r2SCAN meta-GGA gives TaSiC2 in Pm (-1.5% uniaxial strain along [001]) an a-axis length of 5.705 angstrom, a unit-cell parameter b of 3.219 angstrom, a lattice constant c of 13.29 angstrom, a volumetric mass density of 7.932 g/cm3, an average nearest-neighbor distance of 1.936 angstrom and a min. Ta–1NN distance of 2.018 angstrom. DFT (PBEsol) predicts that WTiO4 in Cmmm (under uniaxial strain of +1% in the [010] direction) has an a-axis length of 6.632 angstrom, a unit-cell parameter b of 6.926 angstrom, a lattice constant c of 2.825 angstrom, a volumetric mass density of 7.568 g/cm3, an average nearest-neighbor distance of 1.977 angstrom and a min. Ti–1NN distance of 1.960 angstrom. PBE+D3(BJ) gives InPS2Te2 in C2 (under biaxial strain of -2% in the (001) plane) an a-axis length of 8.404 angstrom, a lattice constant c of 5.707 angstrom, a volumetric mass density of 4.495 g/cm3, an average nearest-neighbor distance of 2.308 angstrom, a min. Te–1NN distance of 2.518 angstrom and a distance from tellurium to the furthest atom in its first coordination sphere of 2.776 angstrom. In experiments on unstrained LiNbO3 (R-3c), a = 5.138, c = 13.499 Å (diffraction). In experiments on unstrained LiNbO3 (point group 3m, R3c), the density is 4.7 g/cm³ (single crystal). DFT-LDA gives paraelectric LiNbO3 in R-3c (under biaxial strain of -3% in the (0001) plane) an a-axis length of 4.976 angstrom, a lattice constant c of 13.91 angstrom, a volumetric mass density of 4.939 g/cm3, an average nearest-neighbor distance of 1.863 angstrom, a min. O–1NN distance of 1.839 angstrom and a distance from oxygen to the furthest atom in its first coordination sphere of 1.957 angstrom. DFT (PBEsol) predicts that Fe2PtNi5 in Pmm2 has an a-axis length of 3.570 angstrom, a unit-cell parameter b of 3.570 angstrom, a lattice constant c of 14.16 angstrom, a volumetric mass density of 11.04 g/cm3, an average nearest-neighbor distance of 2.475 angstrom and a min. Ni–1NN distance of 2.453 angstrom. DFT (PBE) gives TiBiFe2O6 in R3 (remark: not the ground state) an a-axis length of 5.356 angstrom, a lattice constant c of 14.48 angstrom, a volumetric mass density of 6.433 g/cm3, an average nearest-neighbor distance of 1.992 angstrom, a min. Fe–1NN distance of 1.963 angstrom and a distance from iron to the furthest atom in its first coordination sphere of 2.253 angstrom. In experiments on LiNbO2 (P63/mmc), a = 2.9, c = 10.46 Å (experimental value quoted from earlier work). DFT (PBEsol) gives layered LiNbO2 an a-axis length of 2.891 angstrom, a lattice constant c of 10.39 angstrom, a volumetric mass density of 5.821 g/cm3, an average nearest-neighbor distance of 2.110 angstrom, a min. Li–1NN distance of 2.105 angstrom and a distance from lithium to the furthest atom in its first coordination sphere of 2.105 angstrom. DFT (PBEsol) predicts that Ga2AlP3 in I-4m2 (+0.75% biaxial strain in the (001) plane) has an a-axis length of 3.883 angstrom, a lattice constant c of 16.21 angstrom, a volumetric mass density of 3.523 g/cm3, an average nearest-neighbor distance of 2.365 angstrom, a min. Ga–1NN distance of 2.363 angstrom and a distance from gallium to the furthest atom in its first coordination sphere of 2.366 angstrom. DFT (PBEsol) predicts that ScYAl2O6 in R32 has an a-axis length of 5.191 angstrom, a lattice constant c of 12.53 angstrom, a volumetric mass density of 4.836 g/cm3, an average nearest-neighbor distance of 1.931 angstrom, a min. Al–1NN distance of 1.867 angstrom and a distance from aluminum to the furthest atom in its first coordination sphere of 1.906 angstrom. In the lab, PbTiO3 (Pm-3m) shows a = 3.97 Å (cubic). In the lab, PbTiO3 (P4mm) shows a density of 7.9 g/cm³ (single crystal). DFT (PBE) gives cubic perovskite PbTiO3 an a-axis length of 3.967 angstrom, a volumetric mass density of 8.064 g/cm3 and an average nearest-neighbor distance of 2.148 angstrom. r2SCAN meta-GGA predicts that Si11GeN16 in P1 (under uniaxial strain of -2% in the [001] direction) has an a-axis length of 5.670 angstrom, a unit-cell parameter b of 7.774 angstrom, a lattice constant c of 7.627 angstrom, a volumetric mass density of 3.429 g/cm3, an average nearest-neighbor distance of 1.725 angstrom and a min. N–1NN distance of 1.707 angstrom. DFT (PBEsol) gives FeCoNi2 in Pmm2 (under biaxial strain of +2.4% in the (010) plane) an a-axis length of 3.557 angstrom, a unit-cell parameter b of 3.408 angstrom, a lattice constant c of 10.67 angstrom, a volumetric mass density of 8.940 g/cm3, an average nearest-neighbor distance of 2.453 angstrom and a min. Co–1NN distance of 2.445 angstrom. DFT (PBE) gives TiSiN2O in Cc an a-axis length of 9.606 angstrom, a unit-cell parameter b of 5.846 angstrom, a lattice constant c of 5.127 angstrom, a volumetric mass density of 2.767 g/cm3, an average nearest-neighbor distance of 1.719 angstrom and a conventional-cell β of 90.07 deg. When unstrained LaAlO3 (pseudocubic perovskite, R-3c) is measured, the density is 6.51 g/cm³ (single crystal, 298 K). When unstrained LaAlO3 (rhombohedrally distorted perovskite, R-3c) is measured, a = 3.79 Å (pseudo-cubic cell). DFT (PBEsol) predicts that rhombohedral LaAlO3 in R-3c (under uniaxial strain of +2% in the [0001] direction) has an a-axis length of 5.332 angstrom, a lattice constant c of 13.31 angstrom, a volumetric mass density of 6.503 g/cm3, an average nearest-neighbor distance of 2.021 angstrom, a min. La–1NN distance of 2.478 angstrom and a distance from lanthanum to the furthest atom in its first coordination sphere of 2.854 angstrom. DFT (PBE) predicts that HfZrO4 in Pmmn has an a-axis length of 3.605 angstrom, a unit-cell parameter b of 3.606 angstrom, a lattice constant c of 10.51 angstrom, a volumetric mass density of 8.113 g/cm3, an average nearest-neighbor distance of 2.072 angstrom and a min. Hf–1NN distance of 2.067 angstrom. DFT (PBEsol) gives Mg2CdZnO4 in P4/mmm an a-axis length of 4.395 angstrom, a lattice constant c of 4.395 angstrom, a volumetric mass density of 5.681 g/cm3 and an average nearest-neighbor distance of 2.197 angstrom.